First-principles data

r²SCAN predicts that hexagonal B6MgTa2 in No. 191 has a mean atomic volume of 9 Å³ per atom. G₀W₀@r²SCAN gives rhombohedral GaSiTe in No. 166 a theoretical G0W0 band gap of 1.66 eV. r²SCAN+U+rVV10 predicts that triclinic iron(III) phosphate in No. 2 has a formation energy per atom of -2.2 eV/atom. As measured, FePO4 (phase not stated) has a formation enthalpy of -1297.5 kJ/mol (298 K). r²SCAN predicts that tetragonal OTe2Ti2Tl in No. 123 has a mean specific surface energy of the Wulff polyhedron of 0.35 J/m², a fraction of the Wulff shape covered by the predominant {hkl} family of 59 %, a flatness of the crystal's equilibrium form of 3.56, an elongation of the Wulff shape of 1, a Wadell sphericity of the Wulff polyhedron of 0.72 and a 5 nm particle formation energy of -1.314 eV/atom. r²SCAN gives tetragonal S18Zn19 in No. 115 a mean atomic volume of 20 Å³ per atom. r²SCAN predicts that orthorhombic FeSi2Ti in No. 55 (spin-restricted) has a mean atomic volume of 13 Å³ per atom. Experiment gives FeSi2Ti (Pbam) a volume of 13.05 Å³/atom (diffraction). r²SCAN predicts that rhombohedral BrC6Sc5Ta2 in No. 166 (face: (0 1 14)) has a fraction of the Wulff shape covered by the predominant {hkl} family of 66 %, an elongation of the Wulff shape of 1, a Wadell sphericity of the Wulff polyhedron of 0.61, a 5 nm particle formation energy of -0.784 eV/atom and a percentage of total facet area from the {0 1 14} form in the equilibrium morphology of 34 %. r²SCAN+D4 gives TiCl2 in P63/mmc a net spin moment of 0.0 μ_B/atom. r²SCAN predicts that cubic Cu3GeMg2 in No. 213 has a formation energy per atom of -0.2 eV/atom. HSE06 gives MgBe2N2 in P-3m1 a theoretical energy gap of 5.4 eV. r²SCAN+rVV10 gives cubic Mg2SSe7Sn3 in No. 198 an incompressibility of 48 GPa. r²SCAN gives tetragonal Al5Ba2MgSi2 in No. 115 a mean atomic volume of 23 Å³ per atom. r²SCAN predicts that hexagonal C2Re3W in No. 187 has a theoretical energy gap of 0.0 eV. a learned potential, on slabs that it relaxed and DFT didn't predicts that monoclinic KO5TeV in No. 14 has a weighted surface energy ⟨γ⟩ from the Wulff construction (slabs optimised with an ML potential, not with DFT) of 0.42 J/m², a percentage area of the dominant form in the equilibrium habit, from slabs optimised with a machine-learned interatomic potential and not DFT of 27 %, a flatness of the Wulff polyhedron based on surface slabs relaxed only with a machine-learned force field of 1.06, an elongation of the Wulff polyhedron based on surface slabs relaxed by a machine-learned force field instead of DFT of 1.29 and a sphericity Ψ of the Wulff construction from slabs optimized with a machine-learned interatomic potential and not with DFT of 0.90. r²SCAN predicts that hexagonal GaPt(10-10) surface in No. 194 has a surface energy per unit area of 1.1 J/m². r²SCAN predicts that monoclinic Ni5Pt4 in No. 12 has a mean atomic volume of 13 Å³ per atom. r²SCAN gives tetragonal AgBSe4Zn2 in No. 121 a mass density of 5.60 g/cm^3, a decomposition energy (negative if stable) of 27 meV/atom and a cohesive energy of the solid of 3.25 eV/atom. r²SCAN+rVV10 predicts that rhombohedral KN5Zr4 in No. 166 has a net spin moment of 0.0 μ_B/atom. r²SCAN gives rhombohedral praseodymium aluminate in No. 167 a mass density of 6.69 g/cm^3 and a decomposition energy (negative if stable) of -98 meV/atom. r²SCAN gives monoclinic Al3MgNa6O12ScSn in No. 5 an incompressibility of 129 GPa. r²SCAN gives triclinic MgMo6Se8(010) surface in No. 2 a surface energy per unit area of 0.3 J/m². HSE06 gives trigonal Cu3KSe2 in No. 164 a theoretical smallest direct band-gap energy Eg,dir of 2.50 eV. G₀W₀@r²SCAN predicts that orthorhombic N2O3Ti3 in No. 63 has a theoretical ΔEg (direct minus fundamental, SOC-corrected G0W0) of 0.12 eV. HSE06 gives NaCdInI2Br2 in Pnma a theoretical energy gap of 2.8 eV.